Simulation summary

SrB2ZrS3O3 (P1) was studied in PBEsol, where its static k value equals 12.8.
Within SevenNet-l3i5 (machine-learned potential), the beryllium mercury zinc telluride Be2HgZnTe4 (Cm) is found to have a Hill shear modulus of 19.01 GPa, an aggregate Young's modulus Y (VRH) of 49.88 GPa, a Poisson's ratio νH in the Hill approximation of 0.312, an isotropic aggregate VP of 3.433 km/s, a polycrystalline transverse sound velocity of 1.796 km/s and a Debye temperature from elastic constants of 197.0 K.
t-zirconia (+2% (100) biaxial strain) was studied in rigid-ion Morse (force field) (remark: doubtful), where its elastic strain energy equals 14.02 meV atom⁻¹ and its mean biaxial stress (tension positive) equals 9.803 GPa.
CuAu-I GaAlAs2 was studied in r²SCAN (remark: doubtful: two programs disagree under PBEsol), where its lattice thermal conductivity κL along c at 300 K equals 40.78 W/(m·K). As measured, Al0.5Ga0.5As (alloy, F-43m) has a thermal conductivity of 11 W/(m K) (alloy).
GaAl7N4As4 (R3m) (in the unit cell of GaAl7N4P4) was studied in r²SCAN+D3(BJ)-ATM, where its electronic density of states near the Fermi level (within about 0.4 eV) equals 0.090 states/eV per atom.
Within r²SCAN+D3(BJ)-ATM, BiAsO4 (bismuth arsenate) (I4_1/a) (-1.5% (110) biaxial strain) is found to have an elastic strain energy of 3.574 meV atom⁻¹ and a mean biaxial stress (tension positive) of -3.086 GPa.
Within MN15-L, the cadmium zirconium lead oxide CdZrPbO5 (P-1) is found to have a theoretical energy band gap of 1.88 eV.
Within r²SCAN, V4Cr3Fe intermetallic (C2) is found to have a ΔHf of 0.03 eV per atom.
Cd6S3Se2Te (C2/m) was studied in r²SCAN, where its theoretical energy band gap equals 0.00 eV.
the strontium titanium nitride SrTiN2 (P4/nmm) was studied in HSEsol, where its theoretical smallest direct gap equals 1.869 eV. In experiments on it, the band gap is 1.63 eV (polycrystal, optical absorption edge).
the scandium gallium nitride Sc5Ga3N8 (R-3m) was studied in r²SCAN, where its effective mass of electrons equals 0.47 m₀.
In3AlAsSb3 (Pm) was studied in PBEsol, where its V/N equals 31.5 Å3/atom.
Hg2SnSiP4 (I-4) was studied in PBEsol, where its elastic stiffness c13 equals 60.10 GPa, its elastic stiffness c33 equals 101.8 GPa, its elastic stiffness c44 equals 47.82 GPa, its Poisson's ratio νH in the Hill approximation equals 0.294, its isotropic aggregate VP equals 4.470 km/s and its polycrystalline transverse sound velocity equals 2.414 km/s.
Zn3S2Se (P3m1) (+3% (0001) biaxial strain) was studied in LDA, where its theoretical smallest direct gap equals 1.480 eV.
C11b Cr2Al (I4/mmm) was studied in BEEF-vdW, where its theoretical energy band gap equals 0.00 eV.
Within LDA, Ba2Au intermetallic (P-3m1) is found to have a ΔHf of -0.48 eV per atom.